Calculated properties

| Crystal | Symmetry | System | Theory | Remark | Result | measured |
|---|---|---|---|---|---|---|
| cubic TiTa3 | Fm-3m, no. 225 | - | SevenNet-l3i5 (machine-learned potential) | - | arithmetic mean of the Voigt and Reuss shear moduli 15.73 GPa; E_VRH 45.77 GPa; elastic tensor component C11 193.4 GPa; elastic tensor component C12 156.4 GPa; elastic tensor component C44 14.10 GPa; polycrystalline Poisson's ratio ν (Hill average) 0.455 | - |
| orthorhombic MgNi2O4 | Cmcm, no. 63 | - | MS-PBEl | - | magnetization M 0.29 Bohr magnetons per atom | - |
| rhombohedral Na2InBiI6 | R3, no. 146 | -0.5% biaxial strain parallel to (0001) | r²SCAN | - | hole effective mass (harmonic mean over directions) 0.442 m₀ | - |
| trigonal TlZnSbBr6 | P312, no. 149 | - | HSE | - | E_f -0.87 eV per atom | - |
| tetragonal La4Al2O | I4/mmm, no. 139 | - | GGA-PBEsol | - | elastic tensor component C33 70.96 GPa; elastic tensor component C44 2.69 GPa; polycrystalline Poisson's ratio ν (Hill average) 0.391 | - |
| hexagonal BaRh3Pb2 | P6/mmm, no. 191 | using the BaRh3Sn2 cell parameters | r2SCAN-L | - | N(E) within ~0.2 eV of E_F 0.357 states/eV per atom | - |
| monoclinic W2Nb2C3 | C2/m, no. 12 | - | PBEsol+DMFT | - | largest screened d-shell local moment in the paramagnetic phase 0.073 μB; highest instantaneous on-site magnetic moment of the d electrons 1.677 μB; ratio of the quasiparticle effective mass to the band mass 1.036 | - |
| NiZn2O4 | Imma | -2.25% biaxial strain in the (010) plane | r²SCAN | doubtful: the average over energy may be far from the value at the Fermi level itself, and can even change the other way | N(E) within ~0.4 eV of E_F 0.337 states/eV per atom | - |
| tetragonal Sc4TiCd5 | P4/mmm, no. 123 | - | GGA-PBEsol | - | magnetization M 0.07 Bohr magnetons per atom | - |
| monoclinic Fe5B2 | C2/c, no. 15 | - | GGA-PBEsol | - | average distance from the Fe site to its first coordination shell 2.061 Å | - |
| TaPt6Sn | P4/mmm | -3% biaxial strain in the (001) plane | PET-OMat-S (machine-learned potential) | - | strain energy 28.85 meV atom⁻¹; mean in-plane normal stress in the tension-positive convention -10.01 GPa | - |
| orthorhombic Sc3In2N5 | Immm, no. 71 | +3% biaxial strain parallel to (100) | GGA-PBEsol | doubtful | ε_∞ (isotropic average) 10.39; orientationally averaged refractive index in the long-wavelength limit 3.224 | - |
| monoclinic C5FeO5 | C2/c, no. 15 | 0.5 GPa | HSE06+D3 | - | atomic volume 15.1 Å³ per atom | C5FeO5 (C2/c) at ambient pressure: volume = 16.01 Å³/atom (diffraction) |
| Na2InBiBr6 | R3 | - | MACE-MPA-0 (machine-learned potential) | - | B_0 15 GPa | - |
| Pd4Mg3Al | P4/mmm | P4/mmm order with 33% unlike pairs | TPSS | doubtful | total energy with respect to the Im-3m-ordered phase -7.476 meV atom⁻¹ | - |
| cubic CsPbF3 | Pm-3m | - | DFT-LDA | - | electron effective mass m* 0.36 m₀ | - |